Calculated properties

## B-Ta$_{2}$O$_{5}$ (C2/c, monoclinic)
DFT-PBEsol results
crystallographic density D$_{x}$: 8.736 g/cm3
average nearest-neighbor distance ⟨d$_{NN}$⟩: 1.899 Å
lattice parameter along the a axis: 12.84 Å
unit-cell edge length b: 4.872 Å
c: 5.529 Å
lattice angle β of the conventional cell: 103.7 deg
experiment: a = 12.785, b = 4.854, c = 5.528 Å (X-ray powder diffraction, on the paper's own axes); Ta2O5 (phase not stated): density = 7.93 g/cm³ (298 K)

## Ba$_{2}$ZrTiO$_{6}$ (P4mm, tetragonal), under biaxial strain of -3.6% in the (001) plane
rigid-ion Morse (force field) results
remark: doubtful
volume: 13.2 A^3/atom

## ZnPb3O4 (P4mm), -0.5% uniaxial strain along [100]
PET-OMAD-S+D3(BJ) (machine-learned potential) results
volume: 16.8 A^3/atom

## MnFeAl2 (P4/mmm), -1% uniaxial strain along [100]
DFT-PBE results
net magnetic moment μ: 0.62 μ_B/atom
experiment: unstrained MnFeAl2 (alloy, Pm-3m): saturation moment per atom = 0.4725 μB (5 K, vibrating sample magnetometry)